Simulation summary

compound	theory	volume [Å³/atom]	experiment
WC-type tantalum nitride	LDA	10	volume = 10.78 Å³/atom (diffraction)